Simulation summary

At the PET-MAD-S 1.6 (machine-learned potential) level, Ca2N2Br (space group C2/c, #15) shows a volume per atom of 18 Å³ per atom.
According to HSE06, Cd5Zn2Se7 (space group R3m, #160) (+0.5% (0001) biaxial strain) has a computed VBM–CBM gap of 1.6 eV.
At the HSE06 level, Co3Au3Sn2 (space group Pm, #6) (-2% strain applied along the [010] axis) shows a magnetic moment per atom of 0.0 μ_B/atom.
At the HSE06 level, α-tantalum hemicarbide (-4.5% (10-10) biaxial strain, out-of-plane dimension fixed) shows an average DOS within approximately ±0.2 eV of the Fermi level of 0.169 states/eV per atom.
At the HSE12s level, CsCuAs (space group C2/m, #12) (-0.5% (100) biaxial strain) shows an average DOS within approximately ±0.2 eV of the Fermi level of 0.308 states/eV per atom.
According to r2SCAN, CaAu2 (space group P6/mmm, #191) has a theoretical density of 10.63 g/cm3, an average nearest-neighbor distance ⟨d_NN⟩ of 2.889 Å, an a of 4.700 Å, a c-axis lattice parameter of 3.545 Å and a Ca-site bond length averaged over the 12 nearest neighbours of 3.241 Å.
According to LDA, sodium aluminum fluoride (Na3AlF6) (space group I4/mmm, #139) (at a pressure of 5 GPa) has a volume per atom of 12 Å³ per atom. Experiment gives Na3AlF6 (P21/c) at ambient pressure a volume of 11.74 Å³/atom (diffraction).
At the HSE06 level, Sr2Mn4Si3Ge (space group Amm2, #38) (remark: doubtful: it includes the strain energy of another functional's geometry) shows a formation enthalpy of -0.1 eV/atom.
At the optB88-vdW level, Au3Cu (space group Pm-3m) (remark: doubtful) shows an average DOS within approximately ±0.2 eV of the Fermi level of 0.331 states/eV per atom.
According to LDA, Cu3I2ClBr6 (space group C2/m, #12) (remark: doubtful: it includes the strain energy of another functional's geometry) has a formation enthalpy of -0.4 eV/atom.
At the PET-MAD-S 1.6 (machine-learned potential) level, CuPt-type InGaAs2 shows a volume per atom of 26 Å³ per atom.
According to PBEsol0, C4Cl3CoO4Si (space group R3, #146) (at a pressure of 1.5 GPa) has a computed VBM–CBM gap of 6.1 eV.
At the GLLB-SC level, alpha-cadmium diphosphide (at a pressure of 3 GPa) shows a directional harmonic mean hole mass ⟨1/m_h*⟩⁻¹ of 0.575 m₀.
At the PBEsol level, MgIrF6 (space group R-3, #148) shows an average DOS within approximately ±0.2 eV of the Fermi level of 0.896 states/eV per atom, a spin polarization ratio near the Fermi energy of -97.56 %, a polycrystalline shear modulus in the Voigt-Reuss-Hill approximation of 24.83 GPa, a VRH-averaged elastic modulus E of 55.45 GPa, an elastic modulus C11 of 48.83 GPa and an elastic modulus C12 of -7.79 GPa.
According to PBEsol, plutonium(III) oxide (Pu2O3) (space group P-3m1, #164) (+2.4% strain applied along the [11-20] axis) (remark: doubtful) has an average DOS within approximately ±0.2 eV of the Fermi level of 1.918 states/eV per atom and a spin polarization ratio near the Fermi energy of 100 %.
According to r2SCAN, In4P2AsSb (space group P3m1, #156) has an incompressibility of 57 GPa.
At the optB88-vdW level, Cs3RhCl6 (space group R-3) shows an average electron effective mass of 1.21 m₀.
According to LDA, VPtS4 (space group P-3m1, #164) (remark: doubtful: it includes the strain energy of another functional's geometry) has a formation enthalpy of -0.7 eV/atom.
According to HISS, Pt7Co (space group Fm-3m, #225) (remark: doubtful) has a wavenumber of the lowest-lying optical phonon at the Brillouin zone centre (negative if imaginary) of 85.99 cm-1.
At the optB88-vdW level, Nb3MnFe2 (space group P4/mmm, #123) (remark: doubtful: it includes the strain energy of another functional's geometry) shows a formation enthalpy of -0.1 eV/atom.
According to LAK, AgIn2Br7 (space group R-3m, #166) (remark: doubtful: it includes the strain energy of another functional's geometry) has a formation enthalpy of -0.8 eV/atom.
At the r2SCAN level, MnPd5 (space group Amm2) shows a volume per atom of 15 Å³ per atom.
At the r2SCAN level, Cr2TaMoC4 (space group Pmm2) shows a formation enthalpy of 0.0 eV/atom.
At the PBEsol+DMFT level, Ni7Mg (space group Fm-3m, #225) (-0.5% (001) biaxial strain) shows a computed VBM–CBM gap of 0.0 eV.
At the HSE06 level, WRu4Al3 (space group I4/mmm, #139) shows an average DOS within approximately ±0.2 eV of the Fermi level of 0.206 states/eV per atom.
At the HSE06 level, V3Cu (space group Cmmm, #65) shows a volume per atom of 13 Å³ per atom.
At the PBEsol+SOC level, VIn2AlO6 (space group R3) shows an average DOS within approximately ±0.2 eV of the Fermi level of 0.569 states/eV per atom, a highest spin moment of any atom of 1.820 Bohr magnetons and a maximum absolute m_orb over all atomic sites of 0.053 Bohr magnetons.
At the HSE06 level, TiCdMg2 (space group P4/mmm, #123) shows an average DOS within approximately ±0.2 eV of the Fermi level of 0.572 states/eV per atom and a ⟨v_F⟩ of 4.693 10⁵ m/s.
According to r2SCAN, SrZrSbAsO8 (space group Cm, #8) has an average electron effective mass of 0.64 m₀.
At the r2SCAN+rVV10 level, Rh3NiAl6 (space group Amm2) (at 12 GPa) shows a volume per atom of 13 Å³ per atom.
According to PBEsol, Ac2SH4 (space group R-3m, #166) has a directional harmonic mean hole mass ⟨1/m_h*⟩⁻¹ of 0.364 m₀, a polycrystalline shear modulus in the Voigt-Reuss-Hill approximation of 40.35 GPa, a VRH-averaged elastic modulus E of 101.7 GPa, an elastic modulus C11 of 147.0 GPa and an elastic modulus C12 of 45.97 GPa.
According to PET-OMat-S (machine-learned potential), Ba2Pd3As3 (space group Immm, #71) has a formation enthalpy of -0.8 eV/atom.